DFT results

Formula, Symmetry, Case, experiment, Theory, Remark, Atomic volume [A^3/atom]
K4GaBr5, I4, -, -, DFT-r2SCAN, -, 35.3
Ag2S, P212121, -, Ag2S (P21/c): volume = 18.95 Å³/atom (diffraction), PET-OMAD-S (machine-learned potential), -, 17.4
Sr2ZrAlO6, Fm-3m, -, -, DFT-PBEsol, -, 12.4
CsRhS2, Immm, -, -, DFT-r2SCAN, -, 29.3
L10 PtMn, -, +1.5% equibiaxial strain in (110), unstrained PtMn (P4/mmm): volume = 14.66 Å³/atom (diffraction), optB88-vdW, -, 14.8
MgZn2Cd3Se3Te3, Cm, -, -, DFT-HSE06, -, 29.6
MoSeTe, R3m, -1.5% equibiaxial strain in (0001), -, r2SCAN+rVV10, -, 22.6
spinel Ni2GeO4, -, at 4 GPa, -, DFT-r2SCAN, -, 9.7
HfTiCN, Pmn21, -, -, DFT-r2SCAN, -, 11.5
Zr2RuHg, P4/mmm, -, -, SCAN+rVV10, -, 19.1
Pd3NaAg2O6, P2/m, -, -, DFT (LDA), -, 12.9
Nb5Pt, C2/m, -, -, PET-MAD-S 1.6 (machine-learned potential), -, 17.6
HfSnGe2O8, Cm, -, -, DFT-r2SCAN, -, 12.0
Si4C3Ge, P-43m, +1.5% biaxial strain in the (001) plane, -, MACE-MPA-0 (machine-learned potential), -, 13.0
Sc2O2S, P-3m1, -, Sc2O2S (P63/mmc): volume = 13.43 Å³/atom (diffraction), WC, -, 13.3
VIrO4, Cmmm, -, -, CHGNet 0.3.0 (machine-learned potential), -, 10.7
AgInTe2O8, C2/m, +3% equibiaxial strain in (001), -, r2SCAN+SOC, doubtful: it relaxed to a cell whose proportions differ from the given one's by over 8%, 16.4
VNIBr3, P-1, -, -, PET-MAD-S 1.6+D3(BJ) (machine-learned potential), -, 28.3
AlSb, -, -3.6% equibiaxial strain in (001), unstrained AlSb (F-43m): volume = 28.86 Å³/atom (diffraction), rSCAN, -, 28.4
TiCuZnAl, Pmmm, -, -, DFT-r2SCAN, -, 14.2
AlTe, Fm-3m, -, -, DFT-r2SCAN, -, 25.0
TiIrRhPt, Pmmm, -, -, PET-MAD-S 1.6 (machine-learned potential), -, 14.4
Be3ZnSeTe3, Pm, -, -, DFT-PBEsol, -, 22.1
Rh2PdAuNi4Ge4, I4mm, -0.8% biaxial strain in the (001) plane, -, DFT-HSE06, -, 13.2